Calculated properties

RPBE run on ordered Sn₀.₂₅Si₀.₂₅Ge₀.₅O₂ in C2/m, no. 12, ordered, space group C2/m, 33% unlike pairs finished: electron effective mass = 0.27 mₑ
GGA-PBEsol run on ZrSSe, sheet finished: harmonic mean of the directional hole effective masses = 0.197 mₑ
r²SCAN run on PtRu in P-6m2, no. 187, +3% (11-20) biaxial strain finished: a-axis length = 2.800 Å, c-axis lattice parameter = 4.538 Å, density ρ = 16.42 g cm⁻³, mean nearest-neighbour distance = 2.686 Å, shortest Pt–neighbor distance in the first coordination shell = 2.686 Å, longest Pt–neighbour distance in the first coordination sphere = 2.800 Å
HSE06@PBE run on ordered W₀.₅Mo₀.₅O₃, 2D sheet, -1.2% uniaxial strain along the shortest lattice vector finished: calculated min. direct gap = 4.000 eV
GGA-PBEsol run on CCrNTi in R3m, no. 160, -2% (0001) biaxial strain finished: DOS within ~0.2 eV of E_F = 0.714 states/eV per atom, ⟨v_F⟩ = 2.129 10⁵ m/s, near-E_F spin polarization = 42.46 %, strain energy per atom = 9.031 meV/atom, average in-plane stress (tensile positive) = -8.906 GPa
GW (G0W0@PBE) run on AsClSi in Ima2, no. 46 finished: calculated band gap E_g = 2.05 eV
r²SCAN run on BiCuFN in P3m1, no. 156, with the lattice vectors of CuInNF (remark: doubtful: the gap is so narrow that the bands may be crossed or inverted) finished: calculated min. direct gap = 0.463 eV
HSE06@PBE run on Hf2SnSiO8 in I-4m2, -4.5% biaxial strain in the (110) plane, other dimensions held finished: calculated band gap E_g = 6.07 eV
GGA-PBE run on ZnAl2O4 spinel in Fd-3m, -2.4% biaxial strain in the (001) plane, other dimensions held finished: calculated min. direct gap = 4.193 eV
DFT-LDA run on ordered Zn₀.₂₅Cd₀.₇₅Te in P-43m, no. 215, uniaxial [110] strain of -1.2% finished: density ρ = 6.038 g cm⁻³, mean nearest-neighbour distance = 2.674 Å, shortest Zn–neighbor distance in the first coordination shell = 2.614 Å, longest Zn–neighbour distance in the first coordination sphere = 2.620 Å, mean lateral strain ε_lat = 0.398 %
PBE+D3 run on LuIn3 in Pm-3m finished: atomic volume = 23.9 Å³ per atom; vs expt.: volume 23.59 Å³/atom (diffraction)
DFT-LDA run on Sn2Pb2CGe3 in R3m finished: atomic volume = 25.1 Å³ per atom
GFN1-xTB (tight binding) run on rock-salt VN in Fm-3m finished: incompressibility = 163 GPa; vs expt.: VN (B1, Fm-3m): bulk modulus 268 GPa (film on MgO substrate, may not reflect bulk value)
GGA-PBE run on CdK₂Se₄Si in I-4, no. 82, uniaxial [110] strain of +0.5% finished: strain energy per atom = -0.009 meV/atom, σ_uniaxial (tensile > 0) = -0.002 GPa
PBE+D3(BJ) run on ordered TaReS₃.₅Se₀.₅ in P3m1, no. 156 finished: magnetic moment per atom = 0.02 Bohr magnetons per atom
SevenNet-l3i5 (machine-learned potential) run on O₈SiZr₃ in Pmmm, no. 47 finished: atomic volume = 10.5 Å³ per atom